DFT results

hexagonal thallium lanthanum selenide (TlLaSe2) (P63/mmc, No. 194); DD-r2SCANH with spin-orbit coupling; calculated band gap: 2.53 eV
tetragonal lanthanum hydride (La4H9) (P4/mmm, No. 123); r2SCAN+rVV10; volume per atom: 13.7 Å³/atom
hexagonal ZrBaGe3O9 (P-6c2, No. 188); DFT (r2SCAN); highest piezoelectric coupling k² for thickness-longitudinal vibration: 0.0 %; maximum longitudinal piezoelectric strain coefficient: 0.6 pC/N; highest longitudinal piezoelectric stress constant: 0.05 C/m²; largest thin-film transverse piezoelectric coefficient e31,f: 0.07 C/m²; maximum longitudinal piezoelectric voltage coefficient: 7.3 mV m/N; maximum energy harvesting figure of merit e31,f²/ε: 0.1 GPa
rhombohedral CsTlI2O6 (R3m, No. 160); DFT (r2SCAN); volume per atom: 19.6 Å³/atom
hexagonal intermetallic CaHg2 (P6/mmm, No. 191); DFT (r2SCAN); volume per atom: 25.2 Å³/atom
Ba2HfGeO6 (Fm-3m); DFT (r2SCAN); highest Γ-point phonon frequency without LO–TO splitting: 760 cm⁻¹; Raman shift of the strongest line from 700 to 1400 cm⁻¹: 760 cm⁻¹; Raman scattering efficiency of the strongest peak in the 700–1400 cm⁻¹ range: 9.4 10⁻⁹ per cm and steradian; differential Raman cross-section per unit volume summed over all non-LO lines between 700 and 1400 cm⁻¹: 9.4 10⁻⁹ per cm and steradian; peak area of the strongest Raman mode in the 700–1400 cm⁻¹ region normalized to the area of the entire spectrum: 10 %
cubic intermetallic Dy2HgSn (Fm-3m, No. 225); a learned potential, at 300 K with vibrations, on a structure that the potential relaxed and DFT didn't; mean atomic volume at T = 300 K from a machine-learned force field with lattice vibrations: 25.46 Å³/atom
monoclinic intermetallic Yb2NiAg2Zn4 (Cm, No. 8); DFT (r2SCAN); E_f: -0.30 eV per atom
Cu2PdSn (F-43m); r2SCAN+rVV10; magnetic moment per atom: 0.00 Bohr magnetons per atom
tetragonal lanthanum technetium silicide (LaTcSi3) (I4mm, No. 107); PBEsol, Reuss's bound at 300 K; PBEsol-calculated K_Reuss at 300 K: 109.1 GPa
orthorhombic BiLa3O4Br4 (Pmm2, No. 25); r2SCAN+rVV10; ρ_calc: 6.60 g/cm³; E_compound − E_competing phases: 2 meV per atom; cohesive energy per atom: 5.54 eV per atom
hexagonal intermetallic LiAl3 (P63/mmc, No. 194); DFT (PBEsol); ρ_calc: 2.27 g/cm³; density of states at the Fermi energy: 0.34 per eV per atom
tetragonal potassium sodium oxide (KNaO) (P4/nmm, No. 129); DFT (r2SCAN); E_f: -1.26 eV per atom
monoclinic CaBF5 (C2/c, No. 15); r2SCAN+rVV10; lowest zone-center optical phonon frequency: 36 cm⁻¹; maximum zone-center phonon frequency with LO-TO splitting: 1181 cm⁻¹
hexagonal strontium calcium gallium silicide (SrCaGa2Si2) (P-6m2, No. 187); DFT (r2SCAN); width of the hyperbolic energy window: 0.00 eV; chroma C*: 5; CIELAB L*: 69; red–green coordinate a*: -1; b* (yellowness/blueness): -5; minimum plasma energy over polarizations: 3.52 eV
hexagonal lanthanum fluoride (LaF3) (P63/mmc, No. 194); DD-r2SCANH with spin-orbit coupling; calculated band gap: 12.09 eV [experiment: LaF3 (P-3c1): optical gap 10.1 eV (295 K, synchrotron VUV absorption edge)]